Calculated properties

Crystal  Symmetry  System  experiment  Functional  Remark  Mean atomic volume [Å³ per atom]
TaNbW2C4  P2/m  +1% biaxial strain in the (100) plane  -  r2SCAN  -  11
ZrTi3O8  Cm  +3% biaxial strain in the (010) plane  -  SevenNet-0+D3(BJ) (machine-learned potential)  -  13
La₂RuCuSb₄ (lanthanum ruthenium copper antimonide)  P-4m2  -  -  PBE  -  25
MoSSe  P-6m2  biaxially strained by -2.25% in the (0001) plane  -  PBE+D3(BJ)  -  18
Al₂BrP  P-6m2  external pressure of 8 GPa  -  LDA  -  21
NbPtSi (niobium platinum silicide)  F-43m  -  NbPtSi (Pnma): volume 15.00 Å³/atom (diffraction)  PBE  -  18
intermetallic Fe₂Pt₃Ni₃  Cmmm  external pressure of 15 GPa  -  EAM (force field)  -  11
CGe₅Hf₂Si₄  P3m1  -  -  PET-OMat-S (machine-learned potential)  -  20
rutile O₂Sn  P4₂/mnm  biaxially strained by +2% in the (001) plane  unstrained O2Sn (P42/mnm): volume 11.92 Å³/atom (diffraction)  PBE  -  13
beta-tin Si  I4₁/amd  uniaxially strained by +4.5% along [110]  unstrained Si (Fd-3m): volume 20.02 Å³/atom (diffraction)  GFN1-xTB (tight binding)  -  17
Al4NP2As  R3m  -  -  GFN1-xTB (tight binding)  -  19
Tl₄HfSnF₁₂ (thallium hafnium tin fluoride)  P-3m1  -  -  MACE-MPA-0 (machine-learned potential)  -  18
MnO (manganese oxide)  R-3m  biaxially strained by -0.5% in the (0001) plane  unstrained MnO (Fm-3m): volume 10.97 Å³/atom (diffraction)  PET-OMat-S (machine-learned potential)  -  11
TaMnB₂ (tantalum manganese boride)  Amm2  biaxially strained by +1.5% in the (010) plane  -  MACE-MPA-0 (machine-learned potential)  doubtful: it relaxed to a cell whose proportions differ from the given one's by over 8%  10
W  Im-3m  -  volume 15.85 Å³/atom (298 K, diffraction)  PBE  -  16
As₃BIn₂  P3m1  -  -  PBE  -  24
α-quartz O₂Si  -  -  volume 12.62 Å³/atom (diffraction)  PBE  -  13
ordered Hg₀.₂₅Zn₀.₇₅S₀.₈₇₅Se₀.₁₂₅  P3m1  biaxially strained by +1% in the (11-20) plane  -  SevenNet-0 (machine-learned potential)  -  22
AsSb  Pm-3m  -  AsSb (R-3m): volume 25.35 Å³/atom (diffraction)  PET-OMAD-S (machine-learned potential)  -  22
CoNiAl2  P4/mmm  at 16 GPa  -  MACE-MPA-0 (machine-learned potential)  -  11
La₂ScAlO₆ (lanthanum scandium aluminum oxide)  Fm-3m  -  -  MACE-MPA-0 (machine-learned potential)  -  12
zincblende CTi  -  -  CTi (Fm-3m): volume 10.13 Å³/atom (diffraction)  PBEsol  -  13
CSi3  P3m1  -  -  PBE  -  15
In2Ga2SeTe3  Fmm2  -  -  r2SCAN  -  30